First-principles data

| Crystal | Space group | experimental value | Functional | Energy of formation [eV per atom] |
|---|---|---|---|---|
| Y2Si | Cmcm | - | r2SCAN | -0.6 |
| monoclinic Lu2MoO6 | #15 | - | r2SCAN | -3.2 |
| rhombohedral sodium cyanate | #160 | formation enthalpy = -405 kJ/mol (298.15 K, critically evaluated thermochemical data) | r2SCAN | -1.0 |
| tetragonal ordered Ga0.75Al0.25P | #121 | - | r²SCAN+rVV10 | -0.6 |
| Zr3SiO8 | I-42m | - | r2SCAN | -3.5 |
| ZrNbGa6 | P4/mmm | - | r2SCAN | -0.4 |
| monoclinic ordered BeGeSb0.5P1.5 | #5 | - | r2SCAN | -0.2 |
| trigonal Y3Zr2N4 | #164 | - | r²SCAN+rVV10 | -1.8 |
| hexagonal Hf2ZnN | #194 | - | PBEsol | -1.0 |
| cubic vanadium | #229 | - | r2SCAN | 0.0 |
| Nb7B6C3 | Cmmm | - | r2SCAN | -0.8 |
| tetragonal WAl | #129 | - | r2SCAN | -0.1 |
| alumotantite (aluminium tantalate) | - | - | r2SCAN | -3.2 |
| Hf2NiAl3 | R-3m | - | r2SCAN | -0.6 |
| tetragonal Ta4GaSi | #97 | - | r2SCAN | -0.5 |
| rhombohedral barium zirconium borate | #148 | - | r2SCAN | -3.2 |